[HSE06] monoclinic LaThN₂I (#11), 3 GPa: calculated energy band gap = 2.86 eV
[r2SCAN] tetragonal Mn₂PtGe (#123), uniaxial strain ε = -1.2% along [100]: calculated energy band gap = 0.00 eV
[HSEsol] SrBePH (P3m1): calculated energy band gap = 1.96 eV
[DD-RSH-CAM] tetragonal AlBN₂ (#115), 2 GPa: calculated energy band gap = 4.76 eV
[HSE06] tetragonal Ca₂Na₂SeTeF₂ (#99): calculated energy band gap = 2.36 eV
[HSE06] trigonal CaAu₂AgZn₂ (#164), under biaxial strain of -1% in the (0001) plane: calculated energy band gap = 0.00 eV
[HSE06] tetragonal GeSi₅ (#119), uniaxial ε_[110] = -3%, ε⊥ = 0: calculated energy band gap = 0.75 eV
[PBEsol0] Ga4GeSb2Se (I-42m): calculated energy band gap = 1.28 eV
[DD-RSH-CAM+SOC] Ag2CdSiS2Se2 (Fmm2): calculated energy band gap = 1.87 eV
[LDA (VWN)] monoclinic Hf₃N₄ (trihafnium tetranitride) (#12), under biaxial strain of -0.75% in the (001) plane: calculated energy band gap = 0.86 eV [experiment: unstrained Hf3N4 (cubic (c-Hf3N4), I-43d): band gap = 1.8 eV]
[HISS] Mo2SSeTe2 (R3m): calculated energy band gap = 0.82 eV
[HSE06] orthorhombic Ti₃InO (#65): calculated energy band gap = 0.00 eV
[r2SCAN] rhombohedral RbLi₂As (#166): calculated energy band gap = 0.79 eV
[PBEsol] WSb2 (I4/mcm): calculated energy band gap = 0.00 eV
[r2SCAN+SOC] PdNi2AgSn2 (Cmmm), +1.6% biaxial strain in the (100) plane: calculated energy band gap = 0.00 eV
[N12-SX] rhombohedral Mg₂Hg₂Se₃Te (#160), with the lattice vectors of Cd₂Hg₂Se₃Te: calculated energy band gap = 0.75 eV
[PBEsol+D3(BJ)] trigonal InAl₂NAs₂ (#156), under biaxial strain of -3% in the (0001) plane: calculated energy band gap = 0.00 eV
[r2SCAN] orthorhombic TaV₂C (#63): calculated energy band gap = 0.00 eV
[r2SCAN+D3(BJ)] trigonal Zr₂SnPtTe₈ (#156): calculated energy band gap = 0.00 eV
[PBEsol] rhombohedral In₃AlP₃As (#160), with the lattice vectors of In₃AlP₃Sb: calculated energy band gap = 0.55 eV
[HSE06] hexagonal LiBa₂CuAs₂ (#187), with the lattice vectors of LiBa₂CuSb₂: calculated energy band gap = 0.68 eV
[SCAN+rVV10] Hg7Cu (Fmmm), on the lattice of Ag7Cu: calculated energy band gap = 0.00 eV
[DD-r2SCANH] chalcopyrite MgSiAs2 (I-42d), +1.6% biaxial strain in the (100) plane, other dimensions held: calculated energy band gap = 2.03 eV [experiment: unstrained MgSiAs2 (I-42d): optical gap = 1.83 eV (at an unstated temperature)]
[OFR2] hexagonal NbNi₂Al (#194): calculated energy band gap = 0.00 eV [experiment: NbNi2Al (Fm-3m): band gap = 0 eV (a metal, no gap)]
[DD-r2SCANH] tetragonal RbK₂TeF (#123): calculated energy band gap = 4.15 eV
[DD-r2SCANH] zinc-blende cadmium monosulfide, uniaxial strain ε = +0.75% along [111]: calculated energy band gap = 2.41 eV [experiment: unstrained CdS (cubic, F-43m): band gap = 2.41 eV]
[PBEsol] hexagonal ScNb₃Zr₂ (#189): calculated energy band gap = 0.00 eV
[CAM-B3LYP+SOC] monoclinic LaYTe₂F₂ (#10): calculated energy band gap = 3.60 eV
[HSEsol] ScZrZn4Ga2 (P-6m2): calculated energy band gap = 0.00 eV
[PBEsol] Cr3Si-type Nb₃Sb, 2 GPa: calculated energy band gap = 0.00 eV [experiment: Nb3Sb (Pm-3n) at ambient pressure: band gap = 0 eV (a metal, no gap)]
[PBEsol] InAl3Sb4 (P-43m): calculated energy band gap = 0.83 eV
[LDA] W3CuAl2 (P2/m), on the lattice of Ti3CuAl2: calculated energy band gap = 0.00 eV